First-principles data

We ran r2SCAN+SOC on the neutral iridium vacancy in CuIr2Sc4Mg (#166) (32-atom cell) and found that its density of electronic states g(E) within roughly 0.4 eV on either side of the Fermi level is 0.628 states/eV per atom.
When GaAg2Ca (#166) is calculated with HSE06 (remark: doubtful: it includes the strain energy of another functional's geometry), the formation energy from the elements is -0.24 eV/atom.
We ran HSE06 on a thin film exposing the (001) face of HfGe (about 10 Å thick) and found that its work function is 3.53 eV.
We ran PBEsol on a neutral lithium interstitial in Ca3STe2 (#164) (24-atom cell) (remark: doubtful: the moment doesn't fit the electron count, so bands are partly filled on this k-mesh) and found that its calculated largest energy gap near the Fermi level is 1.178 eV and its calculated ε(lowest unoccupied) − ε(highest occupied) is 0.000 eV.
Measurements on BaN6 (P21/m) find a formation enthalpy of -5.3 kcal/mol. When BaN6 (P21/m) is calculated with PBEsol, the formation energy from the elements is -0.27 eV/atom.
We ran PBEsol on a (10-10)-oriented surface of Rh4VMg3 (#166) (5.0 Å film) and found that its specific surface energy is 2.06 J m⁻².
When Tl8Ga (C2/m) is calculated with PBEsol, the volume is 27.5 Å^3/atom.
When a palladium dopant on a selenium site (site 1 of 2) in epsilon-InSe (1 in 16) is calculated with PBEsol+DMFT, the max. long-lived d moment (PM state) is 0.000 μ_B and the largest instantaneous d-electron local moment is 0.574 μ_B.
When the neutral yttrium vacancy (20-fold site) in Al2AgY (#12) (36-atom cell, from the pure elements) is calculated with HSE06 (remark: doubtful: it includes the strain energy of another functional's geometry), the formation enthalpy is 3.30 eV.
Measurements on bulk Ca2CuO2Cl2 (I4/mmm) find an optical gap of 2.04 eV (charge-transfer peak in steady-state reflectivity at room temperature). When the (100) surface of Ca2CuO2Cl2 (I4/mmm) (3.8 Å film) is calculated with HSEsol, the calculated band gap is 0.00 eV.
We ran r2SCAN+D3(BJ) on a sheet of WReS4 (Cm) (2 layers) and found that its calculated band gap is 0.00 eV.
When PdTa (#123) is calculated with PBEsol, the volume is 15.8 Å^3/atom.
When a tellurium dopant on a chlorine site (6-fold site) in InCs2Cl5 (#123) (1 in 20) is calculated with r2SCAN, the cell length a is 7.674 Å, the unit cell dimension c is 5.237 Å, the average distance from the impurity site to the 2 nearest atoms is 2.859 Å and the relative change in mean atomic volume is 6.367 %.
When Co6IrRuNb4 (#10) is calculated with PBEsol, the density of electronic states g(E) within roughly 0.4 eV on either side of the Fermi level is 1.463 states/eV per atom and the alloy formation enthalpy from the R-3m parent compounds Nb2IrCo3 and Nb2RuCo3 is 0.942 meV atom⁻¹.
We ran OFR2 on ordered Hf0.5Zr0.5Au (#99) and found that its density of electronic states g(E) within roughly 0.4 eV on either side of the Fermi level is 0.507 states/eV per atom.
When Ca2VO3 (Immm) is calculated with HSE06, the cell length a is 3.267 Å, the b-axis lattice constant is 4.635 Å and the unit cell dimension c is 9.767 Å.
We ran PET-MAD-S 1.6 (machine-learned potential) on an indium dopant on a cadmium site in GaCd2CuTe4 (#121) (1 in 8) and found that its substitutional energy is 0.41 eV.
We ran vdW-DF3-opt2 on a neutral Al vacancy (next to 3 P and 1 Sb) in Al2PSb (R3m) (72-atom cell, from the pure elements) (remark: doubtful: it includes the strain energy of another functional's geometry) and found that its formation enthalpy is 2.65 eV.
When the neutral gold self-interstitial in Ga4AuPt3Ba2 (#115) (30-atom cell, from the pure elements) is calculated with HSE06 (remark: doubtful: it includes the strain energy of another functional's geometry), the formation enthalpy is 0.86 eV.
When the neutral tantalum vacancy in Co2Ru4NbTa (#123) (32-atom cell) is calculated with r2SCAN+rVV10, the density of electronic states g(E) within roughly 0.4 eV on either side of the Fermi level is 1.166 states/eV per atom.
We ran PBEsol on the (100) surface of MgSc2Au2 (P4/mbm) (19.1 Å film) and found that its specific surface energy is 1.54 J m⁻².
When Sc3VRu4 (P4/mmm) is calculated with r2SCAN+SOC (remark: doubtful: it includes the strain energy of another functional's geometry), the formation energy from the elements is -0.56 eV/atom.
We ran PBEsol on Au8SiGeO8 (#81) and found that its electron effective mass m* is 0.91 m0.
When Al6P2AsSb3 (#156) is calculated with vdW-DF-cx, the calculated largest energy gap near the Fermi level is 0.271 eV and the calculated ε(lowest unoccupied) − ε(highest occupied) is 0.271 eV.